crystal, space group, case, measured, method, remark, result
tetragonal Ni₃Co₂, "I4/mmm, no. 139", -, -, WC, -, density of states within about 0.2 eV of the Fermi level 0.984 states/eV per atom; spin polarisation near the Fermi level -70.16 %; largest spin moment on one atom 1.765 μB
tetragonal SnAl₂PbO₆, "P4/mmm, no. 123", using the BaAl₂SnO₆ cell parameters, -, r²SCAN, -, density of states within about 0.2 eV of the Fermi level 0.207 states/eV per atom
trigonal V₄Si₂CN, "P3̄m1, no. 164", -, -, r²SCAN, -, density of states within about 0.2 eV of the Fermi level 0.673 states/eV per atom; shear modulus (Hill average) 113.5 GPa; Young's modulus (Hill average) 290.6 GPa; elastic constant C11 313.5 GPa; elastic constant C12 137.9 GPa; elastic constant C13 185.4 GPa
monoclinic CrCu₂K₂Te₄, "C2/m, no. 12", -, -, r²SCAN, -, density of states within about 0.2 eV of the Fermi level 0.287 states/eV per atom; spin polarisation near the Fermi level 7.68 %; largest spin moment on one atom 3.329 μB
orthorhombic Ni₄PtPdB₂, "Amm2, no. 38", +1.6% isotropic strain within the (001) plane, -, WC, -, density of states within about 0.2 eV of the Fermi level 0.685 states/eV per atom
monoclinic Al₃Pd₇, "C2/m, no. 12", -2.4% isotropic strain within the (010) plane, -, vdW-DF-cx, -, density of states within about 0.2 eV of the Fermi level 0.300 states/eV per atom
PtCu5, C2/m, -, -, vdW-DF, -, density of states within about 0.2 eV of the Fermi level 0.303 states/eV per atom
zinc-blende FeN, -, -, -, HSE06, -, density of states within about 0.2 eV of the Fermi level 0.291 states/eV per atom; mean Fermi velocity 6.744 10⁵ m/s
cubic Sm₃LaN₄, "Pm3̄m, no. 221", -2.4% uniaxial strain parallel to [110], -, GGA-PBEsol, "doubtful: the average over energy may be far from the value at the Fermi level itself, and can even change the other way", density of states within about 0.2 eV of the Fermi level 2.465 states/eV per atom
rhombohedral Sn₂ZnFeO₆, "R3, no. 146", -, -, AM05, -, density of states within about 0.2 eV of the Fermi level 0.615 states/eV per atom; spin polarisation near the Fermi level -96.58 %; largest spin moment on one atom 3.676 μB
monoclinic Sn₂In₅, "C2/m, no. 12", +1.5% uniaxial strain parallel to [100], -, GGA-PBEsol, doubtful, density of states within about 0.2 eV of the Fermi level 0.453 states/eV per atom
tetragonal SnInNiPd, "P4mm, no. 99", -2.4% uniaxial strain parallel to [001], -, LDA, -, density of states within about 0.2 eV of the Fermi level 0.381 states/eV per atom; mean Fermi velocity 6.656 10⁵ m/s
monoclinic Ta₅Sb, "P2/m, no. 10", -, -, MS-B86bl, -, density of states within about 0.2 eV of the Fermi level 0.649 states/eV per atom
trigonal W₂MoSe₃Te₃, "P3m1, no. 156", -, -, optB88-vdW, -, density of states within about 0.2 eV of the Fermi level 0.382 states/eV per atom
hexagonal RuGe, "P6₃/mmc, no. 194", initialized in the NiAs-type phase, -, GGA-PBEsol, -, density of states within about 0.2 eV of the Fermi level 0.580 states/eV per atom; energy relative to the P213 structure 179.9 meV/atom
monoclinic Pd₅Ru, "C2/m, no. 12", "+1.6% [100] uniaxial strain, lateral dimensions fixed", -, r²SCAN, -, "density of states within about 0.2 eV of the Fermi level 1.573 states/eV per atom; energy relative to the unstrained cell 3.688 meV/atom; uniaxial stress, positive in tension 4.895 GPa"
Fe4Co3Pt2, Imm2, -, -, r²SCAN, -, density of states within about 0.2 eV of the Fermi level 0.507 states/eV per atom; spin polarisation near the Fermi level -49.00 %; largest spin moment on one atom 3.144 μB
CuAuSn, I4/mmm, +2% biaxial strain in the (001) plane, -, LDA, -, "density of states within about 0.2 eV of the Fermi level 0.296 states/eV per atom; mean in-plane stress, positive in tension 2.089 GPa"
L10-ordered AuFe, -, -, "AuFe (P4/mmm): ordered moment 2.5 μB (film, for Fe)", r²SCAN+SOC, -, "density of states within about 0.2 eV of the Fermi level 0.584 states/eV per atom; largest spin moment on one atom 3.162 μB; largest orbital moment on one atom, in size 0.051 μB"
L12 Pt₃Co, -, -0.5% uniaxial strain parallel to [001], "Co0.25Pt0.75 (alloy, disordered fcc, Fm-3m): magnetic anisotropy constant 0.25 MJ/m³ (perpendicular anisotropy energy, (111)-textured 200 Å-class film grown at 200 °C on Pt underlayer); unstrained Pt3Co (Cu3Au type, Pm-3m): ordered moment 1.64 μB (for Co, atomically ordered)", GGA-PBEsol, -, density of states within about 0.2 eV of the Fermi level 1.367 states/eV per atom; mean Fermi velocity 3.370 10⁵ m/s; spin polarisation near the Fermi level -39.83 %; largest spin moment on one atom 1.901 μB; magnetocrystalline anisotropy (positive for an easy axis) -0.029 meV/atom; magnetocrystalline anisotropy per volume (positive for an easy axis) -0.333 MJ/m³
rhombohedral ReB₃, "R3̄m, no. 166", +1.5% isotropic strain within the (0001) plane, -, r²SCAN, -, "density of states within about 0.2 eV of the Fermi level 0.340 states/eV per atom; energy relative to the unstrained cell 6.568 meV/atom; mean in-plane stress, positive in tension 7.571 GPa"
tetragonal Sn₂RhNiLa, "P4/nmm, no. 129", -1.5% isotropic strain within the (001) plane, -, r²SCAN, doubtful, density of states within about 0.2 eV of the Fermi level 0.452 states/eV per atom
orthorhombic Sn₂Ag₂Sr, "Pmmn, no. 59", -, -, HSE06, doubtful, density of states within about 0.2 eV of the Fermi level 0.440 states/eV per atom
PtZn2Ge, P63/mmc, -1.5% biaxial strain in the (0001) plane, -, r²SCAN, -, "density of states within about 0.2 eV of the Fermi level 0.184 states/eV per atom; energy relative to the unstrained cell 7.709 meV/atom; mean in-plane stress, positive in tension -5.283 GPa"
Ag2TcF6, P-3m1, on the lattice of Na2TcF6, -, r²SCAN, "doubtful: the average over energy may be far from the value at the Fermi level itself, and can even change the other way", density of states within about 0.2 eV of the Fermi level 1.619 states/eV per atom
monoclinic Pd₂La₃Ge₄, "C2/m, no. 12", +1% uniaxial strain parallel to [010], -, GGA-PBEsol, -, "density of states within about 0.2 eV of the Fermi level 0.546 states/eV per atom; energy relative to the unstrained cell 0.680 meV/atom; uniaxial stress, positive in tension 1.061 GPa"
orthorhombic Cu₃BaO₄, "Cmmm, no. 65", "-2.25% [100] uniaxial strain, lateral dimensions fixed", -, r²SCAN, "doubtful: the run may have ended in a false, metastable or unconverged electronic or spin state", "density of states within about 0.2 eV of the Fermi level 0.365 states/eV per atom; largest spin moment on one atom 0.011 μB; energy relative to the unstrained cell 47.58 meV/atom; uniaxial stress, positive in tension -5.016 GPa"
NbIr3Al2, P4/mmm, -, -, SG4, -, density of states within about 0.2 eV of the Fermi level 0.284 states/eV per atom; shear modulus (Hill average) 145.1 GPa; Young's modulus (Hill average) 368.2 GPa; elastic constant C11 466.9 GPa; elastic constant C12 141.2 GPa; elastic constant C13 190.0 GPa
tetragonal Ga₃Zn, "P4/mmm, no. 123", +1.5% uniaxial strain parallel to [110], -, WC, -, density of states within about 0.2 eV of the Fermi level 0.403 states/eV per atom; mean Fermi velocity 11.68 10⁵ m/s
orthorhombic CoAg₄, "Ibam, no. 72", -, -, HSE06, -, density of states within about 0.2 eV of the Fermi level 0.272 states/eV per atom; spin polarisation near the Fermi level -3.43 %; largest spin moment on one atom 2.198 μB
orthorhombic AuPdV, "Pmmm, no. 47", -, -, HSEsol, -, density of states within about 0.2 eV of the Fermi level 0.404 states/eV per atom
cubic HgGeH₆, "Fm3̄m, no. 225", -, -, LDA, -, density of states within about 0.2 eV of the Fermi level 0.124 states/eV per atom